At the r²SCAN+rVV10 level, the cobalt platinum nickel silicide CoPtNi$_2$Si$_5$ [Imm2, no. 44] (+4.5% isotropic strain within the (001) plane) shows a mean density of states in a window of roughly ±0.2 eV centred on E$_F$ of 0.394 states/eV per atom.

According to DFT (LDA), TlGeP [P3m1, no. 156] has a mean density of states in a window of roughly ±0.2 eV centred on E$_F$ of 0.040 states/eV per atom.

At the DD-PBE0 level, YBrClI [P$\bar{1}$, no. 2] shows a computed band gap E$_g$ of 4.23 eV.

At the DFT-r2SCAN level, high quartz (SiO$_2$) shows a volume per atom of 13.7 Å³ per atom. Experiment gives it a volume of 13.23 Å³/atom (diffraction).

At the DFT-r2SCAN level, CdAl4As2P2S [Pm] (+1.5% biaxial strain in the (001) plane) shows a volume per atom of 22.7 Å³ per atom.

At the TPSS level, the strontium manganese antimonide SrMnSb$_2$ [P4/nmm, no. 129] (-0.75% isotropic strain within the (001) plane) shows a magnetization M of 0.00 μB/atom.

According to DFT-HSE06, GaInRb$_2$As$_2$O [Cm, no. 8] (under 1 GPa) has a computed minimum direct band gap of 1.753 eV.

According to DFT (LDA), Ta2MoCo6Al3 [P4/mmm] has a mean density of states in a window of roughly ±0.4 eV centred on E$_F$ of 0.693 states/eV per atom.

According to DFT (LDA), intermetallic Mg$_2$ScIn$_3$ [Cmmm, no. 65] (remark: doubtful: it includes the strain energy of another functional's geometry) has an E$_{form}$ of -0.33 eV/atom.

According to DFT (LDA), SnHf$_4$Se$_6$Te$_4$ [P3m1, no. 156] (remark: doubtful: it includes the strain energy of another functional's geometry) has an E$_{form}$ of -0.92 eV/atom.

According to DFT-r2SCAN, intermetallic TiCu$_3$ [Pm$\bar{3}$m, no. 221] has a density ρ of 7.562 g/cm^3, a mean NN distance of 2.646 Å, a cell parameter a of 3.741 Å and an average Cu-site bond length (12 nearest neighbors) of 2.646 Å.

According to PET-OMat-S (machine-learned potential), the magnesium indium telluride Mg$_3$InTe$_4$ [Cmmm, no. 65] has a G$_H$ of 25.33 GPa, a Young's modulus E in the Hill approximation of 63.66 GPa, a VRH Poisson's ratio of 0.257, a polycrystalline longitudinal sound velocity of 3.861 km s⁻¹, a shear sound speed (polycrystalline) of 2.208 km s⁻¹ and a Debye temperature derived from elastic moduli of 240.8 K.

According to DFT-r2SCAN, the barium cadmium oxide BaCdO$_2$ [P4/mmm, no. 123] has an E$_{form}$ of -1.78 eV/atom.

According to SevenNet-l3i5 (machine-learned potential), Zr2MnPt9 [P4/mmm] has a bulk modulus B of 212 GPa.

At the DFT-PBEsol level, B4 MgS (initial structure: wurtzite) shows an E$_{form}$ of -1.42 eV/atom. In the lab, MgS (Fm-3m) shows a formation enthalpy of -346 kJ/mol (298.15 K).

At the HISS level, intermetallic Fe$_7$Ni$_3$ [C2/m, no. 12] (+1% [001] uniaxial strain) shows a mean density of states in a window of roughly ±0.2 eV centred on E$_F$ of 0.264 states/eV per atom, a DOS spin polarization near E$_F$ of -21.90 % and a maximum spin magnetic moment on a single atom of 3.113 μ_B.

According to DFT-r2SCAN, the lithium cadmium nitride Li$_4$CdN$_2$ [C2/m, no. 12] has a cell parameter a of 6.226 Å, a b-axis lattice constant of 3.595 Å, a lattice parameter c of 7.158 Å, a density ρ of 3.642 g/cm^3, a mean NN distance of 2.047 Å and a ∠(a, c) of the conventional cell of 106.8 deg.

At the DFT-r2SCAN level, LiRbGeF$_6$ [P312, no. 149] (+2% isotropic strain within the (11$\bar{2}$0) plane) shows a computed band gap E$_g$ of 7.11 eV.

According to HISS, intermetallic Co$_3$CuNi$_4$ [Cm, no. 8] has a magnetization M of 1.21 μB/atom.

At the PET-OMat-S (machine-learned potential) level, intermetallic CrRu$_2$MgZn [Pmmn, no. 59] shows a lowest q = 0 optical phonon frequency ν$_{opt}$ (minus sign if imaginary) of 53.55 cm^-1.

At the DFT-PBEsol level, the palladium lead germanide Pd$_5$PbGe [P4/mmm, no. 123] shows a density ρ of 11.87 g/cm^3, a mean NN distance of 2.585 Å, a cell parameter a of 4.016 Å, a lattice parameter c of 7.047 Å and a mean first-shell distance ⟨R⟩ for the Pd site of 2.713 Å.

According to DFT-HSE06, Tl$_2$GeClBr$_5$ [I4mm, no. 107] has a computed band gap E$_g$ of 2.00 eV.

At the SevenNet-l3i5 (machine-learned potential) level, intermetallic ZrRhAl$_5$ [P4/mmm, no. 123] shows a volume per atom of 17.4 Å³ per atom.

According to DFT-PBEsol, the vanadium tantalum titanium nitride VTa$_2$TiN$_4$ [P3m1, no. 156] (in the unit cell of VRu$_2$TiN$_4$) has a computed band gap E$_g$ of 0.00 eV.